How well do first-principles methods describe h-ZrRuP?

Lattice constant c: calculated: PBEsol 3.772 Å; r2SCAN 3.806 Å; PBE 3.815 Å | measured: 3.778 Å (powder X-ray diffraction)
Debye temperature: calculated: r2SCAN 461 K | measured: 345 K (calorimetric, low-temperature specific heat)
Band gap: calculated: WC 0.00 eV; r2SCAN 0.00 eV; PBEsol 0.00 eV; rev-vdW-DF2 0.00 eV; r²SCAN+rVV10 0.00 eV; LDA 0.00 eV; HSE06 0.00 eV; revPBE 0.00 eV; rMS-RPBEl 0.00 eV; AM05 0.00 eV; LAK 0.00 eV; rSCAN 0.00 eV; PBE 0.00 eV; PBEsol+DMFT 0.00 eV | measured: 0 eV (a metal, no gap)
Lattice constant a: calculated: PBE 6.469 Å; r2SCAN 6.448 Å; PBEsol 6.41 Å | measured: 6.459 Å (powder X-ray diffraction)